Calculated properties

| formula | space group | case | method | remark | result | measured |
|---|---|---|---|---|---|---|
| Al2 In3 N7 Sc2 | No. 160 | +1% uniaxial deformation along [0001] | DFT-r2SCAN | - | V/N 11.1 Å³ per atom | - |
| Rh1 Ru7 | No. 38 | - | DFT (LDA) | - | N(E) within ~0.2 eV of EF 0.832 states/eV per atom | - |
| ordered Hf0.8Zr0.2Se2 | No. 164 | - | DFT-PBE | - | calculated lowest direct bandgap 1.122 eV | - |
| C | No. 227 | -3% uniaxial deformation along [001] | vdW-DF-cx | - | V/N 5.6 Å³ per atom | unstrained C (Fd-3m): volume = 5.67 Å³/atom (diffraction) |
| SrAl2SnO6 | I-42m | - | DFT-r2SCAN | - | electron band mass 0.37 m_0 | - |
| N4 O1 S1 Ti4 | No. 8 | +2.25% shear deformation between [001] and [010] | PET-OMat-S (machine-learned potential) | - | energy relative to the unstrained structure 0.495 meV per atom; τ 0.421 GPa | - |
| Bi1 Cu1 S2 | No. 123 | - | DFT-r2SCAN | - | N(E) within ~0.2 eV of EF 0.304 states/eV per atom; mean carrier speed at the Fermi energy 3.102 10⁵ m/s | - |
| Al2 La1 O6 Sc1 | No. 155 | - | DFT-PBE | - | hole effective mass mh* harmonically averaged over directions 1.010 m_0 | - |
| WTiO4 | Cmmm | - | DFT-PBEsol | - | bulk modulus K 256 GPa | - |
| Ca3SnTi2O9 | Cmmm | - | MACE-MPA-0 (machine-learned potential) | - | lowest ω_opt(Γ) (< 0 if imaginary) -151.6 cm^-1 | - |
| Ga2 In1 O6 Sc1 | No. 156 | biaxially strained by +1% in the (0001) plane | DFT-PBEsol | - | energy relative to the unstrained structure 2.576 meV per atom; mean biaxial stress (tension positive) 3.571 GPa | - |
| B6 Lu1 | No. 221 | - | DFT-PBE | - | calculated E_gap 0.00 eV | - |
| Ga1 S6 Ti2 Tl1 | No. 25 | - | PBE0 | - | calculated lowest direct bandgap 2.626 eV | - |
| Ca1 Cl1 Cs1 I2 | No. 123 | - | DFT (LDA) | - | calculated lowest direct bandgap 4.027 eV | - |
| ordered ZrGe0.5Si0.5O4 | No. 160 | under 3 GPa | PET-OMat-S (machine-learned potential) | - | V/N 24.2 Å³ per atom | - |
| BiScO3 | Pm-3m | at 5 GPa | DFT-PBEsol | without LO-TO splitting | top zone-centre optical mode 703 cm^-1 | - |